According to DFT-r2SCAN, an ultrathin sheet of SnGeRhVTe6 (remark: doubtful) has a CBM depth below vacuum of 4.8 eV.
At the PBEsol+D3 level, a sheet of AgBP2S6 (+1.5% biaxial strain in its plane) (remark: doubtful: it relaxed to a cell whose proportions differ from the given one's by over 8%) shows an effective mass of electrons of 0.81 m0.
According to MACE-MPA-0 (machine-learned potential), MgCa2H4Sb2O10 (space group No. 2) has a Hill-averaged shear modulus GH of 23.21 GPa, a modulus of elasticity (Hill average) of 58.98 GPa, a νH of 0.271, a polycrystalline longitudinal sound velocity of 4.505 km s⁻¹, a speed of sound (shear waves, polycrystal) of 2.526 km s⁻¹ and an elastic-constant Debye temperature TD of 362.6 K.
Experimentally, Zn5CdSe6 (alloy, F-43m) has a band gap of 2.43 eV (295 K, free-exciton photoluminescence). At the HSE06@PBE level, Zn5CdSe6 (space group No. 156) shows a calculated lowest direct band-gap energy E_dir of 1.877 eV.
At the PBE+U level, VInO4 (space group No. 63) shows an enthalpy of formation of -2.2 eV atom⁻¹.
At the MACE-MPA-0 (machine-learned potential) level, RuNi2Cu (space group Cmmm) shows a softest optical mode frequency at q = 0 (negative if unstable) of 86.42 cm-1.
According to DFT-PBE, Mo2NbSe4 (space group No. 12) (uniaxial [001] strain of +2%) has an electronic DOS in a window of about ±0.2 eV centered on the Fermi energy of 0.595 states/eV per atom, a strain energy per atom of 2.548 meV/atom and a uniaxial stress (+ tensile, − compressive) of 2.235 GPa.
According to DFT-r2SCAN, NbTi2Zr2N5 (space group No. 12) (-3% isotropic strain within the (001) plane) has a cell length a of 10.05 Å, a lattice parameter b of 3.035 Å, a cell length c of 7.835 Å, a crystal density of 7.034 g/cc, a mean distance to the closest neighbouring atom of 2.134 Å and a min. Ti–1NN distance of 2.074 Å.
At the DFT-r2SCAN level, LiK2SbCl6 (space group No. 225) shows a crystal density of 2.563 g/cc, a mean distance to the closest neighbouring atom of 2.751 Å, a cell length a of 10.28 Å and a mean distance d_avg of the 6 nearest atoms from the Li site of 2.516 Å.
According to PBE+D3, Zn2CdMgTe4 (space group No. 6) (-0.75% isotropic strain within the (001) plane) has a calculated Eg of 1.3 eV.
According to PET-OMAD-S (machine-learned potential), ZnHgCdS3 (space group No. 44) has a Hill-averaged shear modulus GH of 20.49 GPa and a modulus of elasticity (Hill average) of 55.58 GPa.
According to DFT-PBE, Ga2In2N3Sb (space group No. 38) has a crystal density of 5.839 g/cc, a mean distance to the closest neighbouring atom of 2.106 Å, a cell length a of 3.485 Å, a lattice parameter b of 7.852 Å, a cell length c of 11.07 Å and a mean distance d_avg of the 4 nearest atoms from the N site of 2.218 Å.
At the DFT (LDA) level, a sheet of Sb2OS2 shows a VBM depth below vacuum of 5.6 eV.
At the SCAN level, Sn5S4Se (space group No. 71) (remark: doubtful: it includes the strain energy of another functional's geometry) shows an enthalpy of formation of -0.4 eV atom⁻¹.
According to revPBE, Y2MgTe4 (space group No. 187) (+2% isotropic strain within the (0001) plane) has a hole effective mass (harmonic mean over directions) of 0.822 m0, a strain energy per atom of 5.150 meV/atom and an average in-plane stress (σxx + σyy)/2 (tensile > 0) of 0.974 GPa.
According to PBE+U, La2FeNiO6 (space group P21/c) has a cell length a of 5.552 Å, a lattice parameter b of 5.581 Å, a cell length c of 9.622 Å and a conventional unit cell angle β of 125.2 deg.
In experiments on GaAs (P63mc), a = 3.989, c = 6.564 Å (powder). In experiments on GaAs (cubic, F-43m), the density is 5.32 g/cm³ (298 K). At the DFT-PBE level, wurtzite GaAs (space group No. 186) shows a cell length a of 4.050 Å, a cell length c of 6.674 Å, a crystal density of 5.068 g/cc and a mean distance to the closest neighbouring atom of 2.484 Å.
At the PBE+D3(BJ) level, Ga4PbTe7 (space group No. 164) (-3% isotropic strain within the (0001) plane) shows an out-of-plane strain normal to (0001) of 4.194 %.
According to DFT-r2SCAN, Al2GaInP4 (space group No. 156) (remark: without LO-TO splitting) has a highest Γ-point phonon frequency of 450 cm-1.
According to HSE06@PBE, PbBa2GeF12 (space group No. 12) (uniaxial [010] strain of -3%) has a calculated Eg of 5.5 eV.
According to PET-MAD-S 1.6 (machine-learned potential), Ge7SeTe6 (space group No. 146) (-3.6% (0001) biaxial strain, out-of-plane dimension fixed) has a strain energy per atom of 23.33 meV/atom and an average in-plane stress (σxx + σyy)/2 (tensile > 0) of -4.108 GPa.
According to DFT-PBEsol, Al3InN3As (space group No. 156) has a mean atomic volume of 14 Å^3/atom.
According to DFT-r2SCAN, TaSi2 (space group I4/mmm) has an electronic DOS in a window of about ±0.2 eV centered on the Fermi energy of 0.257 states/eV per atom and a mean magnitude of the group velocity on the Fermi surface of 8.191 10⁵ m/s.
According to PET-MAD-S 1.6 (machine-learned potential), Sc4YN5 (space group No. 166) (+0.8% isotropic strain within the (10-10) plane) has a strain energy per atom of 2.039 meV/atom and an average in-plane stress (σxx + σyy)/2 (tensile > 0) of 3.363 GPa.
At the LDA (VWN) level, PdCo3 (space group No. 166) (-3% isotropic strain within the (0001) plane) shows a net magnetic moment μ of 1.3 μ_B/atom.
At the Tersoff (force field) level, wurtzite SiGe (space group No. 186) shows a Hill-averaged shear modulus GH of 56.95 GPa, a modulus of elasticity (Hill average) of 140.1 GPa, a total-energy difference E − E_P-3m1 of 1.15 meV/atom, a νH of 0.230, a Vickers hardness predicted by an empirical model of 8.599 GPa and a polycrystalline longitudinal sound velocity of 6.425 km s⁻¹.
Experimentally, SbI3 (R-3) has a band gap of 2.2 eV. At the r2SCAN+D3(BJ) level, rhombohedral SbI3 shows a calculated Eg of 2.3 eV.
At the DFT-PBEsol level, AlBa2SbO6 (space group No. 123) shows a crystal density of 6.772 g/cc, a mean distance to the closest neighbouring atom of 2.126 Å, a cell length a of 3.985 Å, a cell length c of 8.019 Å and a mean distance d_avg of the 6 nearest atoms from the Al site of 2.009 Å.
According to PBE+U, ReEu3C7 (space group No. 63) has an enthalpy of formation of 0.4 eV atom⁻¹.
At the DFT-PBE level, IrNi3Sn4 (space group R3m) shows an enthalpy of formation of -0.1 eV atom⁻¹.
According to DFT-PBEsol, GeSi3O8 (space group No. 160) (remark: doubtful: it includes the strain energy of another functional's geometry) has an enthalpy of formation of -2.4 eV atom⁻¹.
At the DFT-PBE level, Bi2AsPO8 (space group No. 5) shows a crystal density of 6.055 g/cc, a mean distance to the closest neighbouring atom of 1.739 Å, a cell length a of 8.366 Å, a lattice parameter b of 5.167 Å, a cell length c of 8.308 Å and a conventional unit cell angle β of 95.42 deg.